Q: What does DFT-PBEsol give for a neutral V_O center (site 3 of 3) in triclinic In4O3Te3 (space group P1) (30-site supercell, all Δμ = 0 relative to the elemental phases) (remark: doubtful: it relaxed to a cell whose proportions differ from the given one's by over 8%)?
A: The defect formation enthalpy ΔHf is 3.64 eV.

Q: What does DFT-r2SCAN give for the (11-20) facet of trigonal PdTeSe (space group P3m1) (3.9 Å thick film)?
A: The electron affinity χ is 4.10 eV.

Q: What does DFT-PBEsol give for the (001) facet of orthorhombic LaCoAl4 (space group Pmma) (20.8 Å thick film)?
A: The calculated VBM–CBM gap is 0.00 eV.

Q: What does DFT-r2SCAN give for a P_N center in trigonal HfMoCN (space group P3m1) (substituted fraction x = 1/9)?
A: The substitutional energy is 2.37 eV.

Task: estimate the DFT-PBE result for the (100) facet of tetragonal TiSnO4 (space group I-4m2) (5.8 Å thick film).
Answer: electron affinity χ 4.25 eV

Q: What does PET-OMat-S (machine-learned potential) give for the (001) facet of orthorhombic Co2Ni3 (space group Immm) (18.4 Å thick film)?
A: The surface energy per unit area is 2.64 J m-2.

Q: What does MACE-MPA-0 (machine-learned potential) give for cubic MgZn3O4 (space group Pm-3m)?
A: The Debye temperature from elastic constants is 555.0 K.

Q: What does DFT-PBE give for an Y_La center in rock-salt LaTe (space group Fm-3m) (substituted fraction x = 1/16)?
A: The lattice parameter a is 6.469 angstrom, the average nearest-neighbor distance at the 6-coordinate dopant site is 3.153 angstrom and the per-atom volume change ΔV/V0 is -0.869 %.

Q: What does DFT-PBE give for the (100) surface of MnFeCo (space group Fmm2) (6.8 Å film) (remark: doubtful: it includes the strain energy of another functional's geometry)?
A: The surface energy per unit area is 2.42 J m-2.

Q: What does PBE+D3 give for the (110) facet of fluorite-type AuGa2 (8.8 Å thick film) (remark: doubtful)?
A: The density of states within about 0.2 eV of the Fermi energy is 0.365 states/eV per atom.

Task: estimate the DFT-PBE result for the (11-20) facet of trigonal MgZnO2 (space group P3m1) (6.6 Å thick film).
Answer: calculated minimum direct band gap 2.056 eV
As measured, MgZnO2 (alloy, P63mc) has a band gap of 4.5 eV (film).

Task: estimate the AM05 result for an In_Pb center in rock-salt PbTe (space group Fm-3m) (substituted fraction x = 1/16) (remark: doubtful).
Answer: cell spin magnetic moment 0.246 μB and largest atomic spin magnetic moment 0.048 μB

Q: What does DFT-PBEsol give for the (11-20) facet of rhombohedral In2PSb (space group R3m) (8.7 Å thick film)?
A: The electron affinity χ is 3.95 eV.

Q: What does DFT (LDA) give for a neutral F_i center in hexagonal TaWS4 (space group P-6m2) (24-site supercell, all Δμ = 0 relative to the elemental phases) (remark: doubtful: it includes the strain energy of another functional's geometry)?
A: The defect formation enthalpy ΔHf is -1.03 eV.

Q: What does DFT-PBE give for Ni (space group Fm-3m)?
A: The net magnetization is 0.61 μB per atom.
In experiments on it, the saturation moment per atom is 0.6 μB (bulk value).

Q: What does DFT-PBE give for the (11-20) facet of rhombohedral CdSiAs2 (space group R3m) (6.2 Å thick film)?
A: The average nearest-neighbor distance is 2.433 angstrom, the vertical distance between the film's topmost and bottommost nuclei is 5.029 angstrom and the min. internuclear distance is 2.324 angstrom.

Q: What does DFT (LDA) give for monoclinic AlGaN2 (space group Cm)?
A: The V/N is 10.7 Å³ per atom.

Task: estimate the PW91 result for the (010) facet of orthorhombic In3PAs2 (space group Imm2) (19.2 Å thick film).
Answer: IP 4.82 eV

Task: estimate the DFT-PBEsol result for the (111) facet of alpha-Li2O (21.4 Å thick film).
Answer: electron affinity χ 0.99 eV

Q: What does HSE03 give for a neutral V_Zn center in a sheet of ZnGeCl6 (32-atom simulation cell)?
A: The calculated width of the largest electronic gap close to EF is 3.058 eV, the calculated energy gap between occupied and unoccupied states is 0.235 eV, the cell spin magnetic moment is 2 μB and the largest atomic spin magnetic moment is 0.222 μB.

Task: estimate the DFT-PBE result for a W_Hf center in orthorhombic HfZrC (space group Pmn2_1) (substituted fraction x = 1/8) (remark: doubtful: it includes the strain energy of another functional's geometry).
Answer: substitutional energy 0.74 eV

Q: What does PET-OMAD-S+D3(BJ) (machine-learned potential) give for a 2D sheet of rhombohedral BiSbTe3 (space group R3m) (1 monolayer)?
A: The cleavage energy is 0.76 J m-2.

Task: estimate the DFT-PBEsol result for a 2D sheet of BiSbSe3.
Answer: IP 5.63 eV

Task: estimate the PBE+D3 result for a F_O center (site 3 of 3) in beta-Ga2O3 (space group C2/m) (substituted fraction x = 1/18) (remark: doubtful: it includes the strain energy of another functional's geometry).
Answer: substitutional energy 0.32 eV

Task: estimate the r²SCAN+rVV10 result for rhombohedral VTaC2 (space group R-3m).
Answer: density of states within about 0.4 eV of the Fermi energy 0.409 states/eV per atom

Task: estimate the r²SCAN+rVV10 result for the (001) facet of B1 YBi (9.5 Å thick film).
Answer: calculated VBM–CBM gap 0.00 eV
In the lab, bulk YBi (Fm-3m) shows a band gap of 0 eV (metallic, no gap).

Q: What does DFT (LDA) give for a 2D sheet of graphite (C) (space group P6_3/mmc) (layer count 4)?
A: The WF is 4.73 eV.
Experimentally, C (graphene, P63/mmc) has a work function of 4.5 eV (monolayer, UPS).

Q: What does DFT-PBEsol give for the (100) surface of FeCo2Ni3 (space group C2/m) (8.0 Å film)?
A: The surface energy per unit area is 2.35 J m-2.

Task: estimate the DFT-PBEsol result for the (010) facet of monoclinic ScInN2 (space group C2/m) (8.2 Å thick film).
Answer: WF 4.04 eV

Task: estimate the DFT-PBEsol result for a Ga_Zn center (site 4 of 5) in trigonal MgZn5S6 (space group P3m1) (6.67% Ga substitution).
Answer: lattice parameter a 3.829 angstrom, length of lattice vector c 18.85 angstrom, average nearest-neighbor distance at the 4-coordinate dopant site 2.453 angstrom and per-atom volume change ΔV/V0 1.316 %

Q: What does DFT-r2SCAN give for a neutral Ge-on-Pt antisite (next to 4 Ge and 2 Si) in Pt2GeSi (space group P4mm) (32-atom cell)?
A: The density of states within about 0.4 eV of the Fermi energy is 0.288 states/eV per atom.

Task: estimate the DFT-PBE result for cubic In2Si2O7 (space group Fd-3m).
Answer: ρ_calc 6.090 g/cm3, average nearest-neighbor distance 1.885 angstrom, lattice parameter a 9.538 angstrom and average distance from Si to its 6 nearest neighbors 1.817 angstrom
In the lab, it shows a = 9.413 Å (powder, X-ray diffraction). In the lab, In2Si2O7 (C2/m) shows a density of 5112 kg/m³, or 5.112 g/cm³.